Computed values

According to DFT (PBEsol), HScTe3Zn2 (space group P-6m2) has an a-axis length of 3.878 Å, a lattice parameter c of 10.69 Å, a mass density of 6.675 g/cm³, an average nearest-neighbor distance of 2.636 Å and a shortest nearest-neighbor distance of 2.239 Å.

According to DFT (r2SCAN), a fluorine-for-carbon substitution (site 2 of 2) in CMoNTi (space group P3m1) (1 out of 8) has an a-axis length of 2.931 Å, a lattice parameter c of 11.09 Å, an average of the 6 shortest interatomic distances from the doping site of 2.322 Å and a change in cell volume per atom of 0.893 %.

According to DFT (PBEsol), Co2CuTa (space group P3m1) has an a-axis length of 2.654 Å, a lattice parameter c of 8.375 Å, a mass density of 11.78 g/cm³, an average nearest-neighbor distance of 2.491 Å and a shortest nearest-neighbor distance of 2.394 Å.

At the DFT (PBEsol) level, wurtzite indium arsenide shows an a-axis length of 4.295 Å, a lattice parameter c of 7.058 Å, a mass density of 5.589 g/cm³, an average nearest-neighbor distance of 2.634 Å and a shortest nearest-neighbor distance of 2.634 Å. In experiments on it, a = 4.274 Å (wurtzite). In experiments on InAs (F-43m), the density is 5.66 g/cm³ (300 K).

According to DFT (LDA), a carbon-for-boron substitution in B2Co3Gd (space group P6/mmm) (25% C doping) (remark: doubtful) has an a-axis length of 4.912 Å, a lattice parameter c of 2.917 Å, an average of the 6 shortest interatomic distances from the doping site of 1.985 Å and a change in cell volume per atom of -1.319 %.

According to PBE+D3(BJ), a magnesium-for-gallium substitution in GaInSe2 (space group P-6m2) (1 out of 8) has an a-axis length of 3.930 Å, a lattice parameter c of 16.12 Å, an average of the 4 shortest interatomic distances from the doping site of 2.566 Å and a change in cell volume per atom of 0.292 %.

According to DFT (PBE), Pb substituting for Li in LiAgO (space group P-42m) (1 in 8) has an a-axis length of 4.628 Å, a lattice parameter c of 8.772 Å, an average of the 2 shortest interatomic distances from the doping site of 2.307 Å and a change in cell volume per atom of 4.342 %.

According to DFT (r2SCAN), As2Pd2Sr (space group I4/mmm) has an a-axis length of 4.390 Å and a lattice parameter c of 10.34 Å. Measurements on As2Pd2Sr (I4/mmm) find a = 4.383, c = 10.179 Å.

According to DFT (r2SCAN), Se substituting for As (site 7 of 8) in InGa3As4 (space group P3m1) (1 in 24) has an a-axis length of 4.089 Å, a lattice parameter c of 26.84 Å, an average of the 4 shortest interatomic distances from the doping site of 2.585 Å and a change in cell volume per atom of 0.534 %.

According to DFT (PBEsol), a two-dimensional crystal of HfS2Se2Sn has an a-axis length of 3.666 Å, a length of lattice vector b of 6.505 Å and a z_max − z_min of the atomic positions of 3.226 Å.

According to DFT (PBE), HfPtSi2 (space group Pmn21) has an a-axis length of 4.106 Å, a length of lattice vector b of 5.769 Å, a lattice parameter c of 5.293 Å, a mass density of 11.38 g/cm³, an average nearest-neighbor distance of 2.596 Å and a shortest nearest-neighbor distance of 2.540 Å.

At the DFT (PBEsol) level, a sheet of InGaSeTe shows an a-axis length of 4.005 Å, an average nearest-neighbor distance of 2.618 Å, a z_max − z_min of the atomic positions of 5.203 Å and an average bond length from Ga to its 4 closest atoms of 2.562 Å.

At the DFT (PBE) level, S substituting for Cl (site 2 of 2) in Li4Cl3Br (space group Cmmm) (1 in 12) shows an a-axis length of 7.300 Å, a length of lattice vector b of 10.51 Å, a lattice parameter c of 3.763 Å, an average of the 6 shortest interatomic distances from the doping site of 2.568 Å and a change in cell volume per atom of 0.290 %.

According to r2SCAN+D3(BJ), an arsenic-for-sulfur substitution in MoNbSSe3 (space group P3m1) (1 out of 4) has an a-axis length of 3.369 Å, a lattice parameter c of 12.66 Å, an average of the 3 shortest interatomic distances from the doping site of 2.539 Å and a change in cell volume per atom of 0.799 %.

At the DFT (PBEsol) level, GdKO2 (space group R-3m) shows an a-axis length of 3.497 Å, a lattice parameter c of 18.50 Å, a mass density of 5.807 g/cm³, an average nearest-neighbor distance of 2.444 Å and a shortest nearest-neighbor distance of 2.330 Å. When it is measured, a = 3.51, c = 18.62 Å (α-NaFeO2 type, X-ray powder diffraction) and the density is 5.73 g/cm³ (α-NaFeO2 type, X-ray density).

According to DFT (PBE), B1 sodium chloride has an a-axis length of 5.679 Å, a mass density of 2.119 g/cm³, an average nearest-neighbor distance of 2.839 Å and a shortest nearest-neighbor distance of 2.839 Å. In experiments on NaCl (Fm-3m), a = 5.64 Å (halite) and the density is 2.165 g/cm³ (rock salt).

According to DFT (PBE), rock-salt yttrium nitride has an a-axis length of 4.906 Å, a mass density of 5.790 g/cm³, an average nearest-neighbor distance of 2.453 Å and an average bond length from Y to its 6 closest atoms of 2.453 Å. As measured, YN (Fm-3m) has a = 4.894 Å (powder) and a density of 5.89 g/cm³ (X-ray density).

According to DFT (r2SCAN), an oxygen-for-nitrogen substitution (3-fold site) in B2GaN3 (space group Imm2) (1 out of 15) has an a-axis length of 2.766 Å, a length of lattice vector b of 8.259 Å, a lattice parameter c of 3.969 Å and a change in cell volume per atom of 1.243 %.

According to DFT (PBE), a cadmium-for-aluminum substitution (next to 6 Al, 2 Ta and 4 Ti) in Al2TaTi (space group P2/m) (1 out of 18) has an a-axis length of 5.046 Å, a length of lattice vector b of 2.865 Å, a lattice parameter c of 5.103 Å, an average of the 12 shortest interatomic distances from the doping site of 2.946 Å and a change in cell volume per atom of 0.746 %.

At the DFT (PBEsol) level, manganese phosphide (space group Pnma) shows an a-axis length of 5.248 Å, a length of lattice vector b of 2.900 Å, a lattice parameter c of 5.820 Å, a mass density of 6.443 g/cm³, an average nearest-neighbor distance of 2.238 Å and a shortest nearest-neighbor distance of 2.238 Å. Experiment gives MnP (Pnma) a = 5.251, b = 3.167, c = 5.91 Å (single crystal, 298 K, single-crystal X-ray diffraction, on the paper's own axes) and a density of 5.706 g/cm³ (X-ray).

At the DFT (LDA) level, a nitrogen-for-germanium substitution in GeSi11 (space group P3m1) (1 out of 4) shows an a-axis length of 3.790 Å, a lattice parameter c of 18.73 Å, an average of the 4 shortest interatomic distances from the doping site of 1.999 Å and a change in cell volume per atom of -2.866 %.

According to DFT (PBE), a silver-for-cobalt substitution in half-Heusler CoMnSb (1 out of 8) has an a-axis length of 5.893 Å, an average of the 8 shortest interatomic distances from the doping site of 2.694 Å and a change in cell volume per atom of 3.850 %.

According to DFT (PBEsol), CO4Si (space group P2) has an a-axis length of 4.951 Å, a length of lattice vector b of 4.378 Å and a lattice parameter c of 7.935 Å.

According to DFT (PBE), a phosphorus-for-germanium substitution (next to 4 Ge) in Ge2Sn (space group P-3m1) (1 out of 16) has an a-axis length of 4.305 Å, a lattice parameter c of 10.43 Å, an average of the 4 shortest interatomic distances from the doping site of 2.529 Å and a change in cell volume per atom of -0.056 %.

At the DFT (LDA) level, an oxygen-for-nitrogen substitution (next to 4 Ge) in Ge5N8Sn (space group R-3m) (1 out of 16) shows an a-axis length of 5.867 Å, a lattice parameter c of 14.73 Å, an average of the 4 shortest interatomic distances from the doping site of 2.077 Å and a change in cell volume per atom of 1.620 %.

According to DFT (PBEsol), ReMoO6 (space group P4mm) has an a-axis length of 5.333 Å and a lattice parameter c of 3.797 Å.

At the DFT (PBEsol) level, AsCuSiZr (space group P4/nmm) shows an a-axis length of 3.639 Å, a lattice parameter c of 9.515 Å, a mass density of 6.792 g/cm³, an average nearest-neighbor distance of 2.574 Å and a shortest nearest-neighbor distance of 2.495 Å. Experimentally, AsCuSiZr (P4/nmm) has a = 3.674, c = 9.571 Å.

At the DFT (LDA) level, Al2In2N5Y (space group R3m) shows an a-axis length of 3.147 Å and a lattice parameter c of 38.41 Å.

At the DFT (PBEsol) level, CaFeOS (space group P63mc) (remark: not the ground state) shows an a-axis length of 3.726 Å and a lattice parameter c of 10.89 Å. In the lab, it shows a = 3.752, c = 11.384 Å (6 K, neutron diffraction).

According to PBE+D3(BJ), Bi substituting for Sb (site 3 of 3) in SbTe (space group P-3m1) (4.17% Bi) has an a-axis length of 4.304 Å, a lattice parameter c of 23.36 Å, an average of the 3 shortest interatomic distances from the doping site of 2.999 Å and a change in cell volume per atom of 0.484 %.

At the DFT (PBEsol) level, a lead-for-thallium substitution in thallium chloride (space group Cmcm) (25% Pb doping, -0.5% biaxial strain in the (100) plane) shows an a-axis length of 4.206 Å, a length of lattice vector b of 11.81 Å, a lattice parameter c of 4.640 Å, an average of the 9 shortest interatomic distances from the doping site of 3.329 Å and a change in cell volume per atom of -0.353 %.

At the DFT (r2SCAN) level, As4Ru (space group P21/c) shows an a-axis length of 5.050 Å, a length of lattice vector b of 5.048 Å, a lattice parameter c of 7.514 Å, a mass density of 7.051 g/cm³, an average nearest-neighbor distance of 2.425 Å and a conventional unit cell angle β of 99.77 deg.